Simulation summary

Compound & Space group & Case & measured & Theory & Remark & Volume [Å³/atom] \\
\hline
Y2ScInN4 & Pmm2 & - & - & PBEsol & - & 13 \\
Cu$_2$CdTiSe$_2$Te$_2$ & Fmm2, no. 42 & - & - & PET-MAD-S 1.6 (machine-learned potential) & - & 26 \\
GaAl$_4$As$_5$ & I$\bar{4}$m2, no. 119 & +2% uniaxial strain parallel to [110] & - & PET-OMAD-S (machine-learned potential) & - & 23 \\
Ag$_5$Ge & Amm2, no. 38 & - & - & r2SCAN & - & 17 \\
Hf3CN2 & C2/m & C2/m order with 50% unlike pairs & - & PET-OMat-S (machine-learned potential) & - & 12 \\
Ag2B2SSe3 & C2 & C2 order with 50% unlike pairs & - & r2SCAN & - & 18 \\
Ta & Fd$\bar{3}$m, no. 227 & - & Ta (P-421m): volume 18.34 Å³/atom (diffraction) & SevenNet-l3i5 (machine-learned potential) & - & 19 \\
Ca$_4$Bi$_2$O & I4/mmm, no. 139 & - & - & SevenNet-0 (machine-learned potential) & - & 27 \\
NiCu3Al8 & C222 & at 12 GPa & - & EAM (force field) & - & 14 \\
Ba2UCoS6 & Fm-3m & - & - & SevenNet-l3i5 (machine-learned potential) & - & 23 \\
IrPt$_4$Ag$_3$ & P3m1, no. 156 & ε$_{biax}$ = +1.5% in the (0001) plane & - & PET-OMat-S (machine-learned potential) & - & 16 \\
Sc$_2$InGaN$_4$ & Pm, no. 6 & - & - & PBEsol & - & 14 \\
MnFe2Al & F-43m & - & - & SevenNet-0 (machine-learned potential) & not the ground state & 12 \\
Au2Se & Pn-3m & - & - & AM05 & - & 29 \\
Mg2Cd3Se4Te & Imm2 & - & - & HSE06 & - & 29 \\
Ta$_3$W$_{13}$ & Amm2, no. 38 & under 2.5 GPa & - & PBEsol & - & 16 \\
MgZn$_6$S$_6$Se & R3m, no. 160 & - & - & r2SCAN & - & 20 \\
OsCo5Ga6 & Immm & - & - & PET-OMat-S (machine-learned potential) & - & 12 \\
Co$_2$PdSiO$_4$ & Fmm2, no. 42 & ε$_{biax}$ = -3% in the (001) plane & - & MACE-MPA-0 (machine-learned potential) & - & 12 \\
VMnFeMg & F$\bar{4}$3m, no. 216 & - & - & MACE-MPA-0 (machine-learned potential) & - & 13 \\
SeBr$_3$ & Cm, no. 8 & - & - & vdW-DF & - & 36 \\
C2H5N3O3 & Cc & at 3 GPa & C2H5N3O3 (Cc) at ambient pressure: volume 8.42 Å³/atom (77 K, diffraction) & rVV10 & - & 7 \\
Cu$_5$Pd & P4/mmm, no. 123 & - & - & PBEsol & - & 12 \\
TiSnS$_4$ & P2/m, no. 10 & - & - & rVV10 & - & 22 \\
Ta$_5$Mn$_2$ & C2/m, no. 12 & - & - & MACE-MPA-0 (machine-learned potential) & - & 16 \\
BeHg3Te4 & I-42m & - & - & r2SCAN & - & 32 \\
RbAlP & C2/m, no. 12 & - & - & PBEsol & - & 25 \\
GaAl$_2$N$_2$As & P3m1, no. 156 & ε$_{biax}$ = -0.75% in the (10$\bar{1}$0) plane & - & N12 & - & 13 \\
Ge$_2$SSe & P4/mmm, no. 123 & - & - & r2SCAN & - & 21 \\
GaAl$_7$P$_2$As$_6$ & Pm, no. 6 & - & - & PET-MAD-S 1.6+D3(BJ) (machine-learned potential) & - & 22 \\
1T-HfSe$_2$ & - & -1.5% uniaxial strain parallel to [0001] & - & r²SCAN+D3(BJ) & - & 25 \\
Fe$_5$Co$_2$Ni & F222, no. 22 & - & - & PBEsol & - & 11 \\